As measured, AgCl (Fm-3m) has a smallest direct gap of 5.1 eV (roughly, at an unstated temperature, from the absorption edge) and a band gap of 3.2 eV (indirect). According to hybrid DFT (HSE06), AgCl (silver chloride) (P63/mmc) has a calculated direct band gap of 2.87 eV and a calculated band gap including spin-orbit coupling of 2.75 eV. According to hybrid DFT (HSE06), Cs2CuMnSe2S2 (Fdd2) has a calculated direct band gap of 0.82 eV and a calculated band gap including spin-orbit coupling of 0.75 eV. According to hybrid DFT (HSE06), ZnHfO3 (zinc hafnium oxide) (R-3c) has a calculated direct band gap of 5.24 eV, a calculated band gap including spin-orbit coupling of 5.20 eV, a ρ of 8.17 g/cc and an E_compound − E_competing phases of 80 meV/atom. Experimentally, GeAs (C2/m) has a band gap of 0.8 eV (monoclinic layered, single crystal, 77 K, scanning tunnelling spectroscopy). According to hybrid DFT (HSE06), monoclinic GeAs (C2/m) has a calculated direct band gap of 0.74 eV. At the PBE0 level, YOBr (P4/nmm) shows a calculated direct band gap of 6.67 eV, a ρ of 4.57 g/cc and an E_compound − E_competing phases of -77 meV/atom. Experimentally, Cu3VO4 (I-42m) has an optical gap of 1.17 eV (roughly, at an unstated temperature, by diffuse reflectance, on a powder). At the HSE06+D3 level, Cu3VO4 (copper vanadium oxide) (I-42m) shows a calculated direct band gap of 2.01 eV, a ρ of 5.55 g/cc and an E_compound − E_competing phases of 86 meV/atom. According to hybrid DFT (HSE06), LiZn2InTe4 (lithium zinc indium telluride) (I-42m) has a calculated direct band gap of 2.26 eV and a calculated band gap including spin-orbit coupling of 1.95 eV. At the hybrid DFT (HSE06) level, SiTe2 (P21/c) shows a calculated direct band gap of 1.75 eV. At the hybrid DFT (HSE06) level, intermetallic FeAl3 (P42/mnm) shows a calculated direct band gap of 1.39 eV. At the hybrid DFT (HSE06) level, Sc2Ti2O7 (scandium titanium oxide) (C2/m) shows a calculated direct band gap of 5.67 eV, a ρ of 3.45 g/cc and an E_compound − E_competing phases of 0 meV/atom. At the hybrid DFT (HSE06) level, HfTi2O6 (I41/amd) shows a calculated direct band gap of 3.82 eV. At the r2SCAN+U level, Co2(TeO3)F2 (Pnma) shows a calculated direct band gap of 3.59 eV and a calculated band gap including spin-orbit coupling of 3.46 eV.